{"compound": "rhombohedral TiHfC(11-20)", "space_group": "No. 160", "system": "4.7 Å slab", "method": "SevenNet-0 (machine-learned potential)", "surface energy σ [J/m^2]": 2.33}
{"compound": "Mn2ZnAl", "space_group": "P4/mmm", "method": "MACE-MPA-0 (machine-learned potential)", "Hill shear modulus [GPa]": 73.24, "E_Hill [GPa]": 185.6, "elastic tensor component C11 [GPa]": 225.0, "elastic tensor component C12 [GPa]": 57.25, "elastic tensor component C13 [GPa]": 113.5, "elastic tensor component C33 [GPa]": 174.7}
{"compound": "hexagonal Sn2CuPt", "space_group": "No. 187", "system": "neutral tin vacancy (V_Sn) (next to 6 Pt), periodic cell with 32 atoms", "method": "DFT-PBE", "DOS within ~0.4 eV of E_F [states/eV per atom]": 0.404}
{"compound": "rhombohedral InSe (indium(II) selenide)", "space_group": "No. 160", "system": "2D form, 2 layers thick", "method": "PBE+D3(BJ)", "ionization potential [eV]": 5.64}
{"compound": "tetragonal hafnium(IV) oxide(100)", "system": "7.1 Å slab", "method": "DFT-PBE", "remark": "doubtful: it includes the strain energy of another functional's geometry", "surface energy σ [J/m^2]": 0.98}
{"compound": "monoclinic SnAl3Y2Si", "space_group": "No. 8", "method": "DFT-PBEsol", "remark": "without LO-TO splitting", "ω_max(Γ) [1/cm]": 328}
{"compound": "trigonal Al3Ga2InN6", "space_group": "No. 156", "system": "germanium-on-gallium substitution (Ge_Ga) (site 1 of 2), sublattice concentration 1/6", "method": "DFT (LDA)", "remark": "doubtful", "net magnetic moment of the simulation cell (spin only) [μB]": 0.000, "largest on-site spin moment [μB]": 0.000}
{"compound": "alpha-molybdenum digermanide(001)", "system": "17.1 Å slab", "method": "DFT-PBEsol", "surface energy σ [J/m^2]": 2.44}
{"compound": "HfNI", "space_group": "R-3m", "system": "sheet, 1 layer", "method": "DFT-PBE", "calculated minimum vertical band gap [eV]": 2.176}
{"compound": "Nb (columbium)", "system": "(110)-oriented film, thickness of about 12 Å, with substitution of the outermost Nb by Ni", "method": "DFT-PBEsol", "DOS within ~0.2 eV of E_F [states/eV per atom]": 1.268}
{"compound": "alpha-wolfram", "lab value": "volume = 15.85 Å³/atom (diffraction)", "method": "DFT-PBE", "average volume per atom [Å^3/atom]": 16.0}
{"compound": "Bi2O2Se", "space_group": "I4/mmm", "system": "neutral Bi vacancy, 25-atom cell", "method": "DFT (LDA)", "remark": "doubtful: the moment doesn't fit the electron count, so bands are partly filled on this k-mesh", "net magnetic moment of the simulation cell (spin only) [μB]": 1.44, "largest on-site spin moment [μB]": 0.270}